| formula | space group | system | theory | volume [Å³/atom] | experiment |
|---|---|---|---|---|---|
| MgHgTe2 | Pmn21, No. 31 | - | SevenNet-l3i5 (machine-learned potential) | 33 | - |
| B1 lead monosulfide | - | under uniaxial strain of +0.5% in the [110] direction | DFT-PBEsol | 26 | unstrained PbS (Fm-3m): volume = 25.98 Å³/atom (200 K, diffraction) |
| Zr4Si3GeTe2Se2 | Fmm2 | - | hybrid DFT (HSE06) | 20 | - |
| YNiGa | P63/mmc | - | hybrid DFT (HSE06) | 19 | - |
| LiRhO2 | Fd-3m, No. 227 | - | DFT (r2SCAN) | 10 | - |
| Sc3N2 | C2/m, No. 12 | - | PET-OMat-S (machine-learned potential) | 14 | - |
| ScPd2Zn3 | P6/mmm, No. 191 | - | vdW-DF-C09 | 16 | - |
| Cs2CaCd2S4 | C2/m, No. 12 | - | WC | 28 | - |